When unstrained ZnS (zincblende, F-43m) is measured, the electron mass is 0.34 m_e (average mass at zone centre). Within DFT (LDA), zinc-blende ZnS (-1.2% biaxial strain in the (001) plane) is found to have a mean electron effective mass of 0.17 electron masses.
Within optB88-vdW, Al1 Ga2 N3 in P3m1, #156 (P3m1 order with 17% unlike pairs) (remark: doubtful: it includes the strain energy of another functional's geometry) is found to have a formation energy of -1.08 eV per atom.
Within PET-MAD-S 1.6 (machine-learned potential), rock-salt SnTe in Fm-3m (+2.4% uniaxial strain along [110], other dimensions held) is found to have an energy relative to the unstrained cell of 3.504 meV/atom and a uniaxial stress, positive in tension of 1.437 GPa.
gamma-titanium aluminide (-2.4% biaxial strain in the (100) plane) was studied in DFT-PBE, where its volume equals 15.8 Å³ per atom.
ordered Cd0.5Zn0.5S in P-4m2, #115 was studied in PBE0, where its calculated smallest direct gap equals 3.337 eV.
Experiment gives InN (P63mc) a volume of 15.39 Å³/atom (diffraction). InN in F-43m was studied in PET-MAD-S 1.6 (machine-learned potential), where its volume equals 15.6 Å³ per atom.
Cd1 Mg1 O4 Zn2 in P3m1, #156 (+0.75% biaxial strain in the (0001) plane) was studied in DFT-PBEsol, where its lattice constant a equals 3.341 Å, its lattice constant c equals 10.73 Å, its density equals 5.305 g/cm³, its mean distance to the nearest neighbour equals 1.994 Å, its shortest distance from Cd to its first shell of neighbours equals 2.144 Å and its longest distance from Cd to its first shell of neighbours equals 2.221 Å.
Within PET-OMat-S (machine-learned potential), Co1 Ni1 Si1 Sn1 in P4mm, #99 (-1.5% biaxial strain in the (001) plane) is found to have a volume of 14.0 Å³ per atom.
ordered CdTe0.75Se0.25 in P-43m, #215 was studied in revTPSS, where its mean electron effective mass equals 0.07 electron masses.
Sc3TaO7 in C2221 (+1% biaxial strain in the (001) plane) was studied in DFT-PBE, where its calculated band gap equals 3.42 eV.
Within DFT-PBE, Mn1 O4 Si1 in Cmmm, #65 (remark: not the ground state) is found to have a formation energy of -2.13 eV per atom.
Within DFT (r2SCAN), a 2D sheet of chromium oxybromide is found to have an electron affinity of 4.67 eV.